Mg2Pb (Fm-3m)
functional: MS2
unit cell dimension a: 6.837 Å
experiment: a = 6.836 Å (300 K)

orthorhombic Fe₄O₅ (Cmcm)
functional: LAK
unit cell dimension a: 2.873 Å
b: 9.938 Å
unit-cell edge length c: 12.722 Å
experiment: a = 2.893, b = 9.807, c = 12.583 Å (X-ray powder diffraction, on the paper's own axes)

Li2In2GeS6 (Cc)
functional: DFT (PBE)
unit cell dimension a: 12.400 Å
b: 7.237 Å
unit-cell edge length c: 12.353 Å
experiment: a = 12.165, b = 7.084, c = 12.131 Å (single crystal, 296 K, single-crystal diffraction, on the paper's own axes)

Mo (Im-3m)
functional: r²SCAN+D4
unit cell dimension a: 3.144 Å
experiment: a = 3.15 Å